We ran r2SCAN+rVV10 on a (0001)-oriented surface of trigonal MgGaOSCl (space group #164) (remark: about 2.1 eV less on a face of like energy) and found that its E_vac − E_VBM (semilocal DFT) is 8.50 eV and its χ (semilocal DFT) is 5.14 eV.

When a (010)-oriented surface of monoclinic LiBe₂BO₄ (space group #7) is calculated with r²SCAN, the VBM depth below vacuum is 6.11 eV.

We ran r²SCAN on MgAs2O5 (space group P-1) and found that its incompressibility is 47 GPa.

When a (210)-oriented surface of orthorhombic Li₄SrO (space group #47) is calculated with r²SCAN, the surface energy σ is 0.45 J m-2.

When Zn4GaAl5S12 (space group P1) is calculated with HSE06, the calculated min. direct gap is 3.93 eV, the calculated band gap including spin-orbit coupling is 3.87 eV, the crystallographic density Dx is 2.93 g/cm3 and the formation energy with respect to competing phases is 46 meV/atom.

We ran r2SCAN+rVV10 on tetragonal Pd₂₉Se₄ (space group #99) and found that its weighted surface energy γ̄ (Wulff shape) is 0.95 J m-2, its surface area fraction of the dominant form on the equilibrium crystal shape is 58 %, its particle flatness (Wulff model) is 3.11, its elongation of the equilibrium morphology is 1, its sphericity Ψ of the equilibrium particle shape is 0.75 and its nanoparticle formation energy (size 5 nm) is 0.083 eV atom⁻¹.

When orthorhombic HgCd₂SeS₂ (space group #36) is calculated with HSE06+D3, the calculated bandgap energy is 1.44 eV.

When CaCd11Zn11BeO24 (space group P1) is calculated with B3LYP, the mean atomic volume is 14.1 A^3/atom.

We ran r²SCAN on hexagonal NaMg₄Ta₉Zn₂B₂₄ (space group #191) and found that its E_form is -0.45 eV atom⁻¹.

When triclinic ordered Ge₀.₄₃₇₅Si₀.₅₆₂₅ (space group #1) is calculated with HSE06, the calculated min. direct gap is 1.20 eV and the calculated band gap including spin-orbit coupling is 1.01 eV.

When triclinic Zr₂SnO₅ (space group #2) is calculated with r²SCAN, the calculated min. direct gap is 1.14 eV.

We ran r2SCAN+rVV10 on orthorhombic K₂BaGa₄Si₈Te₂₄ (space group #16) and found that its elongation of the equilibrium morphology is 2.67, its particle flatness (Wulff model) is 1.53, its surface area fraction of the dominant form on the equilibrium crystal shape is 45 %, its weighted surface energy γ̄ (Wulff shape) is 0.22 J m-2, its nanoparticle formation energy (size 5 nm) is -0.286 eV atom⁻¹ and its sphericity Ψ of the equilibrium particle shape is 0.76.

When tetragonal Cu₂ZnGe₅P₈ (space group #81) is calculated with r²SCAN, the mean atomic volume is 19.3 A^3/atom.

When monoclinic ZnScGaO₄ (space group #10) (no spin) is calculated with r²SCAN, the crystallographic density Dx is 5.12 g/cm3 and the cohesion energy is 5.40 eV atom⁻¹.

When LuNi4Ag (space group F-43m) is calculated with r²SCAN, the rigidity modulus is 77 GPa and the Young's modulus E is 199 GPa.

We ran PBEsol on a (102)-oriented surface of orthorhombic LiMg₂Hf₂TaN₆ (space group #70) and found that its surface energy σ is 1.57 J m-2.

We ran r2SCAN+D4 on monoclinic arsenic telluride and found that its weighted surface energy γ̄ (Wulff shape) is 0.24 J m-2, its surface area fraction of the dominant form on the equilibrium crystal shape is 29 %, its particle flatness (Wulff model) is 1.43, its elongation of the equilibrium morphology is 1.43 and its nanoparticle formation energy (size 5 nm) is 0.058 eV atom⁻¹.

We ran r²SCAN on orthorhombic Hf₃O₃N₂ (space group #36) and found that its mean atomic volume is 13.9 A^3/atom.

When rhombohedral Ba₃Sn₂Te₆ (space group #167) is calculated with HSE06, the calculated min. direct gap is 1.77 eV, the calculated band gap including spin-orbit coupling is 1.43 eV, the crystallographic density Dx is 4.99 g/cm3 and the formation energy with respect to competing phases is 62 meV/atom.

When monoclinic Ba₈GeMo₇O₃₂ (space group #3) is calculated with r2SCAN+U, the calculated bandgap energy is 0.71 eV.

When wurtzite-derived zinc antimony nitride is calculated with HSE06, the calculated bandgap energy is 1.53 eV. In the lab, Zn2SbN3 (alloy, P63mc) shows a band gap of 1.55 eV (film, 4.25 K, near-band-edge photoluminescence).

We ran r²SCAN on monoclinic CuPt₂O₃ (space group #12) and found that its crystallographic density Dx is 12.04 g/cm3, its formation energy with respect to competing phases is 55 meV/atom, its cohesion energy is 4.52 eV atom⁻¹ and its DOS at EF is 0.27 per eV per atom.

We ran r²SCAN on a (021)-oriented surface of orthorhombic Ta₂NbCo₃Si₃ (space group #62) (no spin) and found that its surface energy σ is 3.15 J m-2.

We ran r²SCAN on TaWSb (space group P4/nmm) and found that its magnetic moment per atom is 0.00 μ_B/atom.